First-principles data

[HSE06+D3(BJ)] TaI5 in P-1, at 6 GPa: calculated smallest direct gap = 1.122 eV
[HSE12] Lu5N3O3 in Pmm2: calculated smallest direct gap = 3.967 eV
[PBEsol+D3] KSrHgSb in No. 215 (remark: doubtful: it includes the strain energy of another functional's geometry): formation energy per atom = -0.65 eV/atom
[PBEsol+SOC] TaMnSe5 in No. 11, spin-polarized, FM: magnetization M = 0.52 μB/atom
[rSCAN] MgAgGaSe3 in No. 8: hole effective mass (harmonic mean over directions) = 0.860 m_e
[HSE06 hybrid DFT] ZrScC4 in No. 191: volume = 8.6 A^3/atom
[HSE06 hybrid DFT] Cu2BiScSe4 in No. 42: volume = 26.3 A^3/atom
[vdW-DF-cx] Pb3ZnSTe3 in R3m, on the lattice of Hg3ZnSTe3: N(E) within ~0.2 eV of EF = 0.403 states/eV per atom
[SCAN0] SrCuCrS3 in No. 63, all spins aligned parallel: calculated band gap = 2.20 eV
[MS-PBEl] Pb4CdS2Se3 in R-3m: hole effective mass (harmonic mean over directions) = 0.217 m_e
[PET-OMat-S (machine-learned potential)] Sr2Cu2Al in No. 166: formation energy per atom = -0.19 eV/atom
[HSE06 hybrid DFT] Ti3MoAl2 in P-3m1, +1.5% uniaxial strain along [0001], other dimensions held: calculated band gap = 0.00 eV
[DFT (PBEsol)] In4SnS4 in No. 205 (remark: without LO-TO splitting): top zone-centre optical mode = 313 cm-1
[vdW-DF] methane in No. 217, under 1 GPa pressure: volume = 8.9 A^3/atom
[MACE-MPA-0 (machine-learned potential)] CaAuAs in No. 187, -2.4% axial strain in the [1-100] direction: strain-induced change in total energy = 3.913 meV per atom, σ_uniaxial (tensile > 0) = -2.281 GPa
[DFT-LDA] Y2Ge3Si2 in No. 12: N(E) within ~0.2 eV of EF = 0.287 states/eV per atom
[PBEsol+DMFT] V2MnSn5Si in No. 5, +3.6% (001) biaxial strain: largest persistent d-electron local moment in the paramagnet = 3.113 μB, max. d-shell μ_inst = 3.341 μB
[r2SCAN meta-GGA] C4H10NO5Re in Pca21 (remark: doubtful): hole effective mass (harmonic mean over directions) = 8.633 m_e
[DFT-LDA] SrMg5 in No. 191: N(E) within ~0.2 eV of EF = 0.570 states/eV per atom
[HSE06+D3] arsenic selenide in No. 12, under 1.5 GPa pressure: a = 13.29 Å, lattice parameter b = 3.690 Å, unit-cell edge length c = 9.301 Å, crystal density = 5.660 g/cm3, mean nearest-neighbour distance = 2.465 Å, shortest center-to-vertex distance in the Se coordination polyhedron = 2.408 Å; vs experiment: As2Se3 (C2/m): a = 13.37, b = 3.73, c = 9.31 Å (powder, diffraction, on the paper's own axes); As2Se3 (amorphous) at ambient pressure: density = 4.56 g/cm³
[MACE-MPA-0 (machine-learned potential)] RuNiCu3Al5 in No. 99: B0 = 146 GPa
[PET-OMAD-S+D3(BJ) (machine-learned potential)] tribromofluoromethane in No. 62, under 1.5 GPa pressure: volume = 21.8 A^3/atom
[DFT (PBEsol)] Mn5Ru in Amm2: N(E) within ~0.2 eV of EF = 1.233 states/eV per atom
[OFR2] silver orthophosphate in No. 121 (remark: doubtful: the gap is so narrow that the bands may be crossed or inverted): calculated band gap = 0.05 eV